Calculated properties

Compound & Space group & Theory & Remark & Calculated electronic band gap [eV] & experiment \\
\hline
HfPbSe3 & Pnma, No. 62 & HSE & - & 1.57 & - \\
CsAu(IO3)4 & I-4 & r²SCAN & - & 2.35 & CsAu(IO3)4 (C2): band gap 2.6 eV \\
SnGeO3 & R-3, No. 148 & HSE06+D3 & - & 2.60 & - \\
BaPd2Si & Pmmn & r²SCAN & - & 0.00 & - \\
ordered Ge0.25Si0.75O2 & P3_221, No. 154 & r²SCAN & - & 5.74 & - \\
La2C2Te & Cmcm, No. 63 & r2SCAN+rVV10 & - & 0.00 & - \\
PdLi2F4 & I4/m, No. 87 & HSE & - & 4.14 & - \\
sulvanite-type NbCu3Te4 & - & HSE & - & 1.54 & - \\
BeCsBN2 & Fmmm, No. 69 & r2SCAN+rVV10 & - & 2.11 & - \\
AuSbTe & C2/c, No. 15 & r2SCAN+rVV10 & - & 0.23 & - \\
GdOCl & R-3m, No. 166 & r2SCAN+rVV10 & - & 4.41 & - \\
CaN6 & Fddd, No. 70 & HSE & - & 4.78 & - \\
Tl3AsTeS2 & P212121 & HSE06+D3 & - & 1.33 & - \\
MgCd3Te4 & P-43m & r2SCAN+rVV10 & - & 1.61 & - \\
AlGaO3 & Pna2_1, No. 33 & HSE & - & 5.44 & AlGaO3 (alloy, R-3c): band gap 6.45 eV (film, XPS energy-loss onset) \\
UWO6 & Fm-3m & HSE & - & 3.07 & - \\
WHoO4Cl & C2/m, No. 12 & r²SCAN & 4f levels left out & 3.61 & - \\
LaRu2B2 & Fddd & r²SCAN & - & 0.00 & - \\
elpasolite GaKCs2F6 & - & HSE & - & 8.67 & - \\
Cu4TiTe4 & P-43m & HSE & - & 1.67 & - \\
Zr2Bi2S7 & R-3m, No. 166 & r2SCAN+rVV10 & - & 0.89 & - \\
Pt2ScPr2 & C2/m, No. 12 & r²SCAN & 4f levels left out & 0.00 & - \\
Sr3O(CO4) & Pnma & HSE & - & 6.39 & - \\
Ca2CdAs2 & Cmc21 & r²SCAN & - & 1.35 & band gap 1.0 eV (UV/vis absorption) \\